Simulation summary

compound; symmetry; system; theory; volume per atom [Å^3/atom]; expt.
Cs2GeTe2; Ibam, #72; -; PET-OMAD-S+D3(BJ) (machine-learned potential); 41.7; -
FeB; Pnma, #62; spins ferromagnetic; PBEsol; 7.7; FeB (Pnma): volume 8.23 Å³/atom (300 K, diffraction)
CoPt3; Pm-3m, #221; spins parallel; PBEsol; 14.0; CoPt3 (Pm-3m): volume 14.06 Å³/atom (diffraction)
NaSbO3; Cmcm, #63; -; PBEsol; 11.6; NaSbO3 (R-3): volume 12.92 Å³/atom (diffraction)
Hf3AlP; Cmcm, #63; -; PET-OMat-S (machine-learned potential); 19.8; -
ScNi4Co; F-43m, #216; -; OFR2; 12.1; -
GeSc2S2Te2; Pmm2, #25; at 0.5 GPa; PBEsol; 24.0; -
LaSc3As4Se4; Pm, #6; +1.5% biaxial strain in the (010) plane; PBEsol; 20.9; -